Computed values

Au-Cu-Sn compound AuCuSn8 [C222] | PBE (remark: doubtful: it includes the strain energy of another functional's geometry) | ΔEf: -0.01 eV atom⁻¹
Ir-Cu compound IrCu [P-6m2] | PBE | ΔEf: 0.13 eV atom⁻¹
Ba3HfTi2O9 [P-3m1] | PBEsol | effective mass of electrons: 0.62 m_e
Ag3Cu3AlSn [Pm] | r²SCAN+D3(BJ) | DOS within ~0.2 eV of EF: 0.276 states/eV per atom
alpha-quartz silicon dioxide | HSE06@PBE | computed Eg (direct): 7.835 eV [measured: SiO2 (P42/mnm): optical gap = 8.75 eV (single crystal, 290 K, optical absorption threshold)]
Pb2ZrTiO6 [P4mm], -3% biaxial strain in the (100) plane, other dimensions held | rev-vdW-DF2 (remark: doubtful) | effective mass of electrons: 0.44 m_e
GeSi5 [Pmma], -0.8% axial strain in the [010] direction | r2SCAN | cell length a: 11.62 Å | b: 3.841 Å | c-axis lattice parameter: 5.483 Å | D_calc: 2.891 g cm⁻³ | average distance from each atom to its closest neighbor: 2.356 Å | minimum first-shell coordination distance d_min of Si: 2.346 Å
molybdenum monoarsenide [I41md], -1% biaxial strain parallel to (001) | PBEsol | strain component in the direction normal to (001): 1.151 %